Crystal & Symmetry & Case & measured & Functional & Remark & Result \\
\hline
rhombohedral CaYSe2 & R-3m & - & - & SevenNet-l3i5 (machine-learned potential) & - & formation enthalpy -1.87 eV atom⁻¹ \\
AgPt7 & R-3m & - & - & mBEEF & - & DOS within ~0.2 eV of EF 1.508 states/eV per atom \\
trigonal InMnVF6 & P312 & -2.4% [11-20] uniaxial strain & - & PBEsol+DMFT & - & largest screened d-shell local moment in the paramagnetic phase 4.912 Bohr magnetons; largest unscreened (instantaneous) d-shell local moment 4.921 Bohr magnetons \\
orthorhombic Ag2InBi3 & Amm2 & +1.5% biaxial strain parallel to (001), zero out-of-plane strain & - & r2SCAN meta-GGA & - & average nearest-neighbor distance ⟨dNN⟩ 3.012 Å; minimum first-shell distance around Bi 3.037 Å; maximum first-shell bond length around bismuth 3.647 Å \\
rhombohedral V2AlC & R-3m & - & - & EV93 & - & DOS within ~0.2 eV of EF 0.877 states/eV per atom; ⟨vF⟩ 2.391 10⁵ m/s \\
tetragonal Ca2Ir3As4 & P4mm & -0.75% [001] uniaxial strain & - & r2SCAN meta-GGA & - & unit-cell edge length a 4.163 Å; c 9.878 Å; calculated density 9.279 g cm⁻³; average nearest-neighbor distance ⟨dNN⟩ 2.591 Å; minimum first-shell distance around As 2.378 Å; maximum first-shell bond length around arsenic 2.527 Å \\
rhombohedral CdHg3S2Te2 & R3m & - & - & SevenNet-0 (machine-learned potential) & - & atomic volume 31.8 A^3/atom \\
trigonal YTaN2 & P3m1 & P3m1 configuration, 38% heteroatomic pairs & - & DFT (PBEsol) & - & atomic volume 11.9 A^3/atom \\
monoclinic BaTiS4 & C2/c & - & - & DFT (PBEsol) & doubtful & electron band mass 2.39 m₀ \\
monoclinic SnGe3Se3Te & Pm & (001) biaxial strain, ε = -1.2% & - & DFT-LDA & doubtful & electron band mass 0.40 m₀ \\
trigonal CdAl2SnO6 & P-3m1 & (0001) biaxial strain, ε = +2% & - & MACE-MPA-0+D3(BJ) (machine-learned potential) & - & strain energy per atom 2.677 meV/atom; half-trace of the in-plane stress tensor (compression negative) 1.288 GPa \\
SC16 AlAs & - & - & AlAs (F-43m): volume 22.67 Å³/atom (diffraction) & GFN1-xTB (tight binding) & - & atomic volume 19.4 A^3/atom \\
cubic MnPtNiGa & F-43m & - & - & r2SCAN meta-GGA & doubtful: it includes the strain energy of another functional's geometry & formation enthalpy -0.53 eV atom⁻¹ \\
thiourea (CH4N2S) & Pnma & at 8 GPa & - & r2SCAN+D3(BJ) & doubtful & mh* (harmonic average over directions) 0.970 m₀ \\
cubic AgBC4N4 & P-43m & -0.8% [001] uniaxial strain & - & DFT-LDA & doubtful & mh* (harmonic average over directions) 5.518 m₀ \\
LiAlO2 & I-42d & I-4 order & - & HSE06 hybrid DFT & - & calculated band gap 6.96 eV \\